DFT results

compound, symmetry, method, volume [Å3/atom], expt.
PbThSe, "P4/nmm, no. 129", DFT (r2SCAN), 27.7, -
cubic rubidium hexafluorogermanate, -, DFT (r2SCAN), 17.1, Rb2GeF6 (P63mc): volume 16.35 Å³/atom (diffraction)
Y3Al, "Pm-3m, no. 221", DFT-PBEsol, 26.2, -
LaCu3PO, "P4/nmm, no. 129", r²SCAN+rVV10, 15.1, -
BaCoSi2O6, "Pmmm, no. 47", r²SCAN+U, 10.5, -
lanthanum copper oxysulfide, "P4/nmm, no. 129", DFT (r2SCAN), 16.9, volume 17.00 Å³/atom (diffraction)
KNa2BP2, Pnnm, r²SCAN+rVV10, 25.1, -
AgSb2Se3I, "P2_1/m, no. 11", DFT (r2SCAN), 29.4, -